Computed values

- rock-salt magnesium oxide: r²SCAN (remark: without LO-TO splitting) maximum zone-center phonon frequency (no LO-TO splitting) 399 cm⁻¹ [measured: highest zone-centre phonon = 396.5 cm⁻¹ (rocksalt, single crystal, 295 K, infrared reflectance)]
- intermetallic MgScYAl (F-43m, #216): PET-OMAD-S (machine-learned potential) (remark: without LO-TO splitting) maximum zone-center phonon frequency (no LO-TO splitting) 257 cm⁻¹
- AlSeCl7 (P1, #1), at 2 GPa: r²SCAN+D3(BJ) (remark: without LO-TO splitting) maximum zone-center phonon frequency (no LO-TO splitting) 546 cm⁻¹
- AgInTe2 (I-42d), -2.4% biaxial strain in the (100) plane: HSE (remark: without LO-TO splitting) maximum zone-center phonon frequency (no LO-TO splitting) 172 cm⁻¹ [measured: unstrained AgInTe2 (I-42d): highest zone-centre phonon = 168 cm⁻¹ (far-infrared reflectivity)]
- cesium lead thallium chloride (CsPbTlCl6) (P312, #149), +1% biaxial strain in the (11-20) plane: r²SCAN (remark: without LO-TO splitting) maximum zone-center phonon frequency (no LO-TO splitting) 239 cm⁻¹
- ZrMoN (P4/nmm), at 12 GPa: r²SCAN (remark: without LO-TO splitting) maximum zone-center phonon frequency (no LO-TO splitting) 594 cm⁻¹
- purple plague (AuAl2) (Fm-3m): optB86b-vdW (remark: without LO-TO splitting) maximum zone-center phonon frequency (no LO-TO splitting) 259 cm⁻¹
- TiAuIn2 (P4/mmm), -3.6% uniaxial strain along [001]: HSE12s+SOC (remark: without LO-TO splitting) maximum zone-center phonon frequency (no LO-TO splitting) 243 cm⁻¹
- anti-CdI2-type Ti2O (P-3m1): PET-OMat-S (machine-learned potential) (remark: without LO-TO splitting) maximum zone-center phonon frequency (no LO-TO splitting) 497 cm⁻¹
- In7P6Sb (R3m, #160): GGA-PBEsol (remark: without LO-TO splitting) maximum zone-center phonon frequency (no LO-TO splitting) 322 cm⁻¹
- ordered Mg0.5Cd0.5O (Pmmn, #59): PET-OMAD-S (machine-learned potential) (remark: without LO-TO splitting) maximum zone-center phonon frequency (no LO-TO splitting) 495 cm⁻¹
- intermetallic Y2ZnFe3 (R-3m, #166): r²SCAN (remark: doubtful; without LO-TO splitting) maximum zone-center phonon frequency (no LO-TO splitting) 197 cm⁻¹
- intermetallic TiTaCr4 (F-43m, #216): HSE (remark: without LO-TO splitting) maximum zone-center phonon frequency (no LO-TO splitting) 424 cm⁻¹
- TiAl3-type TaPd3, +1.5% biaxial strain in the (001) plane: HSE (remark: without LO-TO splitting) maximum zone-center phonon frequency (no LO-TO splitting) 206 cm⁻¹
- B4N2PAs (P3m1, #156), +2.25% shear strain between [11-20] and [0001]: HSE (remark: without LO-TO splitting) maximum zone-center phonon frequency (no LO-TO splitting) 1064 cm⁻¹
- indium phosphide (In3P2) (R-3m, #166), on the lattice of In3As2: PET-OMAD-S (machine-learned potential) (remark: without LO-TO splitting) maximum zone-center phonon frequency (no LO-TO splitting) 189 cm⁻¹